First-principles data

α-tin (Fd$\bar{3}$m, No. 227) by vdW-DF3-opt2 → computed band gap 0.00 eV [experiment: band gap = 0 eV (at an unstated temperature)]
CsHF (C2/m, No. 12), uniaxial [100] strain of +1.5%, laterally clamped by HSE06 → computed band gap 7.30 eV
Mg2Nb2O7 (C2/m) by PBEsol → computed band gap 3.40 eV
InBa$_{2}$PO$_{6}$ (Fm$\bar{3}$m, No. 225), under biaxial strain of +2.25% in the (001) plane, other dimensions fixed by DD-r2SCANH → computed band gap 2.61 eV
CaCrO4 (I41/amd) by HSE06 → computed band gap 3.56 eV
GaMn$_{2}$LiO$_{4}$ (I$\bar{4}$2m, No. 121) by HSE06 (remark: not the ground state) → computed band gap 1.71 eV
AlCuAg$_{2}$ (Imm2, No. 44) by PBEsol → computed band gap 0.00 eV
AlNaPH (P6$_{3}$mc, No. 186) by DD-RSH-CAM → computed band gap 3.53 eV
Pt$_{2}$HfSe$_{5}$Te (P3m1, No. 156), under biaxial strain of -2.4% in the (0001) plane by r2SCAN+D3(BJ) → computed band gap 0.22 eV
titanium dioxide (TiO$_{2}$) (Pna2$_{1}$, No. 33), +1% uniaxial deformation along [010] by WC → computed band gap 3.33 eV [experiment: unstrained TiO2 (anatase, I41/amd): band gap = 3.18 eV]
CuNiScMg (F$\bar{4}$3m, No. 216) by SCAN → computed band gap 0.00 eV
V2Pd2C (R-3m) by r2SCAN+D3(BJ)-ATM → computed band gap 0.00 eV
Hg$_{4}$CdS$_{2}$Se$_{3}$ (Imm2, No. 44) by r2SCAN+SOC → computed band gap 0.00 eV
In5P2As3 (Cm), at 3 GPa by r2SCAN0 → computed band gap 1.93 eV [experiment: In5P2As3 (alloy, F-43m): band gap = 0.79 eV (film, 77 K, photoluminescence)]
tellurium dioxide (TeO$_{2}$) (C2, No. 5), under biaxial strain of +1.5% in the (100) plane by PBEsol (remark: doubtful: it relaxed to a cell whose proportions differ from the given one's by over 8%) → computed band gap 2.77 eV [experiment: unstrained TeO2 (amorphous): optical gap = 3.79 eV (bulk glass)]
Cd$_{3}$Ni$_{2}$ (P$\bar{3}$m1, No. 164), using the Pd$_{2}$Cd$_{3}$ cell parameters by HSE03 → computed band gap 0.00 eV
carbonyl sulfide (COS) (R3m, No. 160) by rev-vdW-DF2 → computed band gap 4.54 eV
V$_{7}$Ge (Pm$\bar{3}$, No. 200) by HSE06 → computed band gap 0.00 eV
magnesium hexafluorostannate (MgSnF$_{6}$) (Fm$\bar{3}$m, No. 225) by mBEEF → computed band gap 5.98 eV
Cr$_{2}$V (C2/m, No. 12) by r²SCAN → computed band gap 0.00 eV
ordered Cd$_{0.25}$Zn$_{0.75}$Te (R3m, No. 160) by revTPSS → computed band gap 1.07 eV
RbClF$_{2}$ (C2/m, No. 12), using the CsClF$_{2}$ cell parameters by r2SCAN0 → computed band gap 6.60 eV
Hg$_{5}$MgSSe$_{5}$ (Cm, No. 8) by LDA → computed band gap 0.00 eV
hafnium lead carbide (Hf$_{2}$PbC) (P6$_{3}$/mmc, No. 194), under biaxial strain of +0.75% in the (0001) plane by r²SCAN → computed band gap 0.00 eV